First-principles data

At the r2SCAN+rVV10 level, C$_{18}$H$_{13}$Cl$_2$NO$_2$ (P-1, no. 2) shows a volume per atom of 10.5 Å³/atom.

According to r2SCAN, Zr$_3$Pd$_2$PtGa$_3$ intermetallic (P-6, no. 174) has a volume per atom of 17.4 Å³/atom.

At the r2SCAN level, KPrC$_2$O$_6$ (C2/c, no. 15) shows a volume per atom of 14.1 Å³/atom.

At the r2SCAN level, the potassium silver zirconium fluoride KAgZrF$_6$ (P312, no. 149) shows a volume per atom of 18.4 Å³/atom.

According to r2SCAN, the titanium cobalt carbide Ti$_3$CoC (Cmcm, no. 63) has a volume per atom of 13.1 Å³/atom.

According to r2SCAN+rVV10, Y$_8$C$_3$S (R-3m, no. 166) has a volume per atom of 23.8 Å³/atom.

According to r2SCAN, Cs2SeF6 (P-3m1) has a volume per atom of 19.0 Å³/atom.

According to r2SCAN, YSc intermetallic (Cm, no. 8) has a volume per atom of 29.1 Å³/atom.

At the r2SCAN+U+rVV10 level, Na3VCl6 (C2) shows a volume per atom of 23.7 Å³/atom.

Measurements on Ni(BrO4)2·6H2O (P-3) find a volume of 9.55 Å³/atom (diffraction). According to r2SCAN+rVV10, Ni(BrO$_4$)$_2$·6H$_2$O (P-3, no. 147) has a volume per atom of 8.9 Å³/atom.

When SrMnO3 (P63/mmc) is measured, the volume is 11.64 Å³/atom (diffraction). According to r2SCAN+U, the strontium manganese oxide SrMnO$_3$ (C2/m, no. 12) has a volume per atom of 12.5 Å³/atom.

According to r2SCAN, ZrAg$_2$SeS$_2$ (C2/m, no. 12) has a volume per atom of 22.9 Å³/atom.

According to r2SCAN+U, the potassium zinc nickel fluoride K$_3$ZnNi$_2$F$_9$ (P-3m1, no. 164) has a volume per atom of 13.0 Å³/atom.

According to r2SCAN+rVV10, Na2Ru(OH)6 (P-3) has a volume per atom of 8.8 Å³/atom.

According to r2SCAN, La2RuIn (Amm2) has a volume per atom of 27.9 Å³/atom.

At the r2SCAN level, LiAcPt2Ge2 (P-3m1) shows a volume per atom of 19.8 Å³/atom.

At the r2SCAN+rVV10 level, the cesium rubidium sodium arsenide CsRbNaAs (P6$_3$mc, no. 186) shows a volume per atom of 37.1 Å³/atom.

According to r2SCAN+rVV10, MgAgBi intermetallic (R3m, no. 160) has a volume per atom of 24.3 Å³/atom.

According to r2SCAN+rVV10, CaAgScCl6 (P-31c) has a volume per atom of 24.8 Å³/atom.

According to r2SCAN+rVV10, Ba₂CeCu₂Te₅ (#12) has a volume per atom of 31.3 Å³/atom.

At the r2SCAN+rVV10 level, In$_2$CdSe$_2$S$_2$ (C2, no. 5) shows a volume per atom of 27.0 Å³/atom.

According to r2SCAN, Ti$_2$V$_3$Al$_2$ intermetallic (C2/m, no. 12) has a volume per atom of 15.4 Å³/atom.

According to r2SCAN+rVV10, the strontium protactinium uranium sulfide SrPaUS$_6$ (P-31c, no. 163) has a volume per atom of 28.1 Å³/atom.

At the r2SCAN level, the yttrium bismuth oxide Y$_3$BiO$_3$ (C2/m, no. 12) shows a volume per atom of 18.8 Å³/atom.

At the r2SCAN+rVV10 level, BeGeCl$_4$ (Cmcm, no. 63) shows a volume per atom of 24.0 Å³/atom.

As measured, NaGeNbO5 (P21/c) has a volume of 12.87 Å³/atom (diffraction). At the r2SCAN level, NaGeNbO$_5$ (C2/c, no. 15) shows a volume per atom of 12.8 Å³/atom.

According to r2SCAN+U, VMgSi$_2$O$_6$ (C2/c, no. 15) has a volume per atom of 11.1 Å³/atom.

At the r2SCAN level, SrPtAl$_9$ intermetallic (P6$_3$/mmc, no. 194) shows a volume per atom of 18.8 Å³/atom.

At the r2SCAN+U level, the zinc chromium rhodium oxide ZnCrRhO$_4$ (Imma, no. 74) shows a volume per atom of 10.7 Å³/atom.

According to r2SCAN, HfCu5Zn7 (Imm2) has a volume per atom of 13.5 Å³/atom.

At the r2SCAN+rVV10 level, the cesium plutonium zirconium sulfide Cs$_2$Pu$_2$ZrS$_6$ (C2/m, no. 12) shows a volume per atom of 30.7 Å³/atom.

At the r2SCAN level, the titanium cobalt arsenide Ti$_{10}$CoAs$_5$ (I422, no. 97) shows a volume per atom of 15.4 Å³/atom.